The (11-20) surface of NaCuCl2 [P3m1] (8.1 Å film) was studied in PBE+D2, where its calculated minimum direct band gap equals 2.067 eV.

A free-standing 2D crystal of Sn$_5$ZnO$_6$ [Pmm2] (1 layer) was studied in PBE0@PBE, where its calculated minimum direct band gap equals 4.220 eV.

karrooite (magnesium dititanate) was studied in RPBE, where its calculated minimum direct band gap equals 2.779 eV. In experiments on it, the band gap is 3.4 eV (pseudobrookite).

Within HSE06@PBE, the (0001) surface of layered hexagonal AlN [P63/mmc] (6.3 Å film) is found to have a calculated minimum direct band gap of 4.909 eV. In experiments on AlN (F-43m), the smallest direct gap is 5.93 eV (film, spectroscopic ellipsometry).

1T-hafnium disulfide [P$\bar{3}$m1] was studied in GGA-PBEsol, where its calculated minimum direct band gap equals 1.694 eV.

Within HSE, the (10-10) surface of wurtzite InN [P63mc] (9.2 Å film) is found to have a calculated minimum direct band gap of 0.996 eV. As measured, bulk InN (P63mc) has a band gap of 0.7 eV (approximate).

A (11$\bar{2}$0) slab of Li$_5$NCl$_2$ [R$\bar{3}$m] (9.0 Å film) was studied in r²SCAN, where its calculated minimum direct band gap equals 2.053 eV.

Within HSE06@PBE, a (11$\bar{2}$0) slab of Cd$_2$ZnSTe$_2$ [P3m1] (6.5 Å film) is found to have a calculated minimum direct band gap of 2.370 eV.